CdS2O3·2H2O (P21/c): calculated and measured properties

Volume
- calculated, r2SCAN+D4: 11.45 Å³/atom
- calculated, r2SCAN+rVV10: 11.34 Å³/atom
- expt.: 11.69 Å³/atom (293 K, diffraction)